{"compound": "TaVO5", "space_group": "P21/m", "system": "+1.2% shear strain between [100] and [010]", "method": "PBE+D3(BJ)", "remark": "doubtful: the cell may not be fully relaxed", "calculated minimum vertical band gap [eV]": 2.099}
{"compound": "low cristobalite (SiO₂)", "method": "PBEsol", "calculated minimum vertical band gap [eV]": 5.588, "measured": "SiO2 (P42/mnm): optical gap = 8.75 eV (single crystal, 290 K, optical absorption threshold)"}
{"compound": "InTeI", "system": "2D sheet, uniaxially strained by +3% along a shortest lattice vector, transverse dimensions unchanged", "method": "RPBE", "calculated minimum vertical band gap [eV]": 1.851}
{"compound": "Sn₃MgO₄", "system": "2D sheet, biaxial strain ε∥ = +0.75%", "method": "HSE06", "calculated minimum vertical band gap [eV]": 3.571}
{"compound": "CdHgZnS₃", "space_group": "P3m1, trigonal", "system": "-3.6% biaxial strain parallel to (0001), zero out-of-plane strain", "method": "WC", "calculated minimum vertical band gap [eV]": 0.468}
{"compound": "ScAl₂N₃", "space_group": "P3m1, trigonal", "system": "+2% biaxial strain parallel to (0001), zero out-of-plane strain", "method": "PBE0", "calculated minimum vertical band gap [eV]": 4.996}
{"compound": "AuAlCl₄", "space_group": "C2/m, monoclinic", "system": "at 2 GPa", "method": "LDA", "calculated minimum vertical band gap [eV]": 1.740}
{"compound": "BaB₂ZrO₆", "space_group": "R-3, rhombohedral", "system": "+2% biaxial strain parallel to (0001), zero out-of-plane strain", "method": "HSEsol", "calculated minimum vertical band gap [eV]": 5.735}